Computed values

PBEsol predicts that a monoclinic CoAg3Cu2(110) slab (space group C2/m) (10.3 Å film) has a magnetic moment of 0.28 μB per atom.
r²SCAN predicts that a neutral Rh vacancy (site 2 of 3) in La2Rh4AuAs3 (space group P-4m2) (30-atom cell, from the pure elements) has a defect formation energy of 1.26 eV.
BEEF-vdW gives a neutral vacant Y site (VY) in cubic YCu6O8 (space group Fm-3m) (60-atom cell) a density of electronic states g(E) within roughly 0.4 eV on either side of the Fermi level of 0.520 states/eV per atom.
PBEsol predicts that a two-dimensional (2D) nanosheet of ordered Hf0.5Ti0.5S0.5Se1.5 has a vacuum work function of 5.36 eV.
PET-OMat-S (machine-learned potential) gives tetragonal PaCl4 (space group I41/amd) a volume per atom of 27.5 Å^3/atom. Experiment gives it a volume of 26.25 Å³/atom (diffraction).
HSE06 predicts that a neutral vacant Pd site (VPd) (site 2 of 4) in tetragonal NbPd9Al2 (space group P4/mmm) (48-atom cell) has a density of electronic states g(E) within roughly 0.4 eV on either side of the Fermi level of 0.235 states/eV per atom.
r2SCAN+D3(BJ)-ATM gives an orthorhombic ordered Ba0.5Sr0.5Ge(010) slab (space group Pmc21) (12.5 Å film) a density of electronic states g(E) within roughly 0.2 eV on either side of the Fermi level of 0.655 states/eV per atom.
EAM (force field) gives tetragonal CoNi2Pt2Pd (space group I-4m2) a θD from the mean sound velocity of 288.4 K.
LDA gives CoPt3Cu3 (space group R3m) a density of electronic states g(E) within roughly 0.2 eV on either side of the Fermi level of 0.948 states/eV per atom, a degree of spin polarisation around EF of -26.94 % and a maximum spin magnetic moment on a single atom of 1.518 Bohr magnetons.
TM gives a neutral Nb vacancy (site 3 of 3) in Nb7Rh (space group R-3m) (32-atom cell, Rh-rich) (remark: doubtful: it includes the strain energy of another functional's geometry) a defect formation energy of 3.58 eV.
LDA predicts that rhombohedral LiBa5Nb4O15 (space group R-3m) has a density of electronic states g(E) within roughly 0.4 eV on either side of the Fermi level of 0.148 states/eV per atom.
LDA predicts that a neutral vacant Ca site (VCa) (13-fold site) in monoclinic Ca3Cu4Si2 (space group C2/m) (27-atom cell, from the pure elements) (remark: doubtful: it includes the strain energy of another functional's geometry) has a defect formation energy of 3.25 eV.
PBEsol gives NaLiInGaS4 (space group I-4) a θD from the mean sound velocity of 241.7 K.
r²SCAN gives a rhombohedral Ti2Pt3Cu3(10-10) slab (space group R32) (8.1 Å film) an average nearest-neighbor distance of 2.520 Å, an extent of the slab's atomic coordinates along the surface normal of 6.621 Å and a shortest interatomic contact of 2.467 Å.
PBEsol predicts that an orthorhombic Ti2NbSn(010) slab (space group Cmcm) (9.6 Å film) has a vacuum work function of 4.53 eV.
r2SCAN+SOC predicts that Bi substituting for Ge in ZrNiGe (space group P4/nmm) (1 in 8) has a density of electronic states g(E) within roughly 0.4 eV on either side of the Fermi level of 0.539 states/eV per atom.